Calculated properties

vacancy-ordered double perovskite Cs2HfCl6, neutral hafnium vacancy, supercell of 36 atoms by HSE06@PBE → theoretical maximum gap around the Fermi energy 2.604 eV, theoretical HOMO-LUMO energy gap ΔE_HL 2.403 eV, net μ_spin per cell 4 μB, largest local spin magnetic moment μ_spin 0.393 μB [experiment: undoped Cs2HfCl6 (Fm-3m): optical gap 5.6 eV (powder, photoluminescence excitation maximum of the intrinsic 375 nm emission)]
monoclinic SnSi2N4 (P2_1/m) by PBEsol+D3(BJ) → theoretical maximum gap around the Fermi energy 2.290 eV, theoretical HOMO-LUMO energy gap ΔE_HL 2.290 eV
MoS2, antimony-on-sulfur substitution in a sheet, 4.17% Sb-doped by GGA-PBEsol → theoretical maximum gap around the Fermi energy 1.504 eV, theoretical HOMO-LUMO energy gap ΔE_HL 0.000 eV
orthorhombic ordered In0.5Al0.5As0.75P0.25 (Fmm2) by PBE0 → theoretical maximum gap around the Fermi energy 2.314 eV, theoretical HOMO-LUMO energy gap ΔE_HL 2.314 eV